Crystal	Space group	Case	Method	Volume [Å³/atom]	measured
Cu3SbTe	P4/nmm	-	r2SCAN	19.4	-
rhombohedral B12 Hf5 Rh2	R-3m	-	r2SCAN	10.0	-
Sr3P2H4	R-3m	-	r²SCAN+rVV10	19.7	-
tetragonal Al8 Be1 O16 Zn3	P-4m2	-	r2SCAN	9.1	-
B8 MgTe	-	no spin	r²SCAN+rVV10	26.0	MgTe (P63mc): volume 33.00 Å³/atom (diffraction)
monoclinic Co1 Ir1 Si2	P2₁/m	-	r2SCAN	12.7	-
orthorhombic N3 Nb1 V1	Cmcm	-	r2SCAN	9.4	-
monoclinic Ga1 Sc4 Te3	P2/c	-	r2SCAN	24.7	-
monoclinic Al2 Be1 N4 Si1	Pc	-	HSE06	9.3	-
Li3Cd28VSe32	P-42m	-	r²SCAN+rVV10	27.8	-
tetragonal Ag1 Ba2 O3 Te1 Y1	P-42₁m	-	SCAN	21.3	-
rhombohedral C1 N1 Ti2	R-3m	-	r2SCAN	9.8	-
rhombohedral Mo1 Sb1 Si62	R3m	-	r2SCAN	20.4	-
KYPt2	P4/mmm	-	r2SCAN	23.7	-
cubic O7 Pb1 V2	Pa-3	-	r2SCAN	18.0	-
rhombohedral Li1 O3 U1	R3c	-	r2SCAN	12.8	-